Calculated properties

triclinic nickel metavanadate by r2SCAN+U => shear modulus G 61 GPa, tensile modulus 154 GPa
KEuCo4P4 [Cmmm] by r²SCAN => shear modulus G 40 GPa, tensile modulus 102 GPa
Ta [Pm-3n] by r²SCAN => shear modulus G 70 GPa, tensile modulus 189 GPa; vs expt.: Ta (Im-3m): shear modulus 68.61 GPa (298 K, quasi-isotropic); Ta (bcc, Im-3m): Young's modulus 185 GPa (293 K)
Sn(SO4)(SeO4) [P-3] by r2SCAN+rVV10 => shear modulus G 29 GPa, tensile modulus 70 GPa
CeZr3C2N2 [R-3m] by r²SCAN => shear modulus G 150 GPa, tensile modulus 361 GPa
niobium nitride [P-62m] by GGA-PBEsol => shear modulus G 177 GPa, tensile modulus 445 GPa; vs expt.: NbN (hexagonal epsilon, P63/mmc): shear modulus 201 GPa (ceramic, 300 K, ultrasonic measurements); NbN (ε, hexagonal, P63/mmc): Young's modulus 483.4 GPa
KZr5Se6 [P-6m2] by r²SCAN => shear modulus G 56 GPa, tensile modulus 140 GPa
AgVMoTeO8 [C2] by r²SCAN => shear modulus G 23 GPa, tensile modulus 59 GPa
Sc31As10S30 [P-1] by r2SCAN+rVV10 => shear modulus G 48 GPa, tensile modulus 117 GPa
dicobalt phosphide [Pnma] by r²SCAN => shear modulus G 87 GPa, tensile modulus 228 GPa
CdSc2SeS3 [R-3m] by r2SCAN+rVV10 => shear modulus G 25 GPa, tensile modulus 67 GPa
ordered Cd0.5Zn0.5Te [I-42d] by r²SCAN => shear modulus G 19 GPa, tensile modulus 50 GPa
Ru2ZnSn [P4/mmm] by r2SCAN+rVV10 => shear modulus G 94 GPa, tensile modulus 245 GPa
RbTi10O3N8 [R-3m] by r2SCAN+rVV10 => shear modulus G 147 GPa, tensile modulus 368 GPa
Zr6ZnN [P-1] by r²SCAN => shear modulus G 49 GPa, tensile modulus 128 GPa
IrSiTe [P2_1/c] by r2SCAN+rVV10 => shear modulus G 96 GPa, tensile modulus 237 GPa